BCCeCsO$_6$ (P2/c) was studied in r²SCAN+rVV10, where its formation energy equals -2.56 eV/atom.

B$_4$TiW$_2$ (Immm) was studied in r2SCAN meta-GGA, where its shear modulus equals 234 GPa and its Young's modulus equals 566 GPa.

Li$_{11}$P$_5$Ti (Cm) was studied in r2SCAN meta-GGA, where its shear modulus equals 34 GPa and its Young's modulus equals 80 GPa.

AlFe$_2$Ir$_4$Zn(100) (P4/mmm) was studied in r2SCAN meta-GGA, where its surface energy equals 2.47 J/m2.

CsNiO$_2$ (Cmce) was studied in r2SCAN meta-GGA, where its bulk modulus equals 40 GPa.

Within HSE06 hybrid DFT, O$_4$ThV (I4$_1$/a) (remark: the magnetic order is undecided) is found to have a largest atomic moment of 0.74 μB, a magnetisation of 0.15 T and a lead of parallel spins over the best other order of 0.0 meV per magnetic atom.

BaN$_4$Ti$_2$Zn (Pc) was studied in PET-MAD, harmonic, on a structure that the potential relaxed and DFT didn't, where its lowest optical phonon at Γ (negative if imaginary) by a learned potential equals 54 cm⁻¹, its highest phonon at Γ without the LO shift by a learned potential equals 929 cm⁻¹, its lowest phonon among the waves that double the cell (negative if imaginary) by a learned potential equals 32 cm⁻¹, its most imaginary phonon (negative, or 0 if there is none) by a learned potential equals 0 cm⁻¹, its top of the phonon spectrum by a learned potential equals 929 cm⁻¹ and its mean phonon frequency by a learned potential equals 354 cm⁻¹.

Within r2SCAN meta-GGA, AsCuF$_7$Sr (P2$_1$/m) is found to have a largest atomic moment of 0.77 μB, a magnetisation of 0.00 T and a lead of parallel spins over the best other order of -1 meV per magnetic atom.

Within r2SCAN meta-GGA, famatinite Cu3SbS4 (I-42m) is found to have a formation energy of -0.31 eV/atom. In experiments on it, the formation enthalpy is -248 kJ/mol, or -0.321 eV/atom (powder, 298 K, EMF).

trirutile-type NiO$_6$Sb$_2$ was studied in r²SCAN+U, where its shear modulus equals 103 GPa and its Young's modulus equals 263 GPa.

V2O5 (Pnma) was studied in r2SCAN meta-GGA, where its calculated band gap equals 2.37 eV. In experiments on V2O5 (Pmmn), the band gap is 2.17 eV (n-type, bulk oxide).

Within r2SCAN meta-GGA, Ni5B3 (P4/ncc) is found to have a density of 7.38 g/cm³, an energy above competing phases of 360 meV/atom, a cohesive energy of 5.16 eV/atom and a states at Fermi level of 0.66 per eV per atom.

GaLaO$_6$Y$_2$ (Cm) was studied in r2SCAN meta-GGA, where its formation energy equals -3.39 eV/atom.

Within r2SCAN meta-GGA, Nb$_4$O$_{15}$Tc$_2$ (P$\bar{1}$) is found to have a formation energy of -2.41 eV/atom.

Ru$_2$SiTi$_2$ (P6$_3$/mmc) was studied in r2SCAN meta-GGA, where its formation energy equals -0.83 eV/atom.

A (210) slab of hauerite (MnS$_2$) (Pa$\bar{3}$) was studied in r²SCAN+rVV10 (remark: may be polar), where its surface energy equals 0.72 J/m2.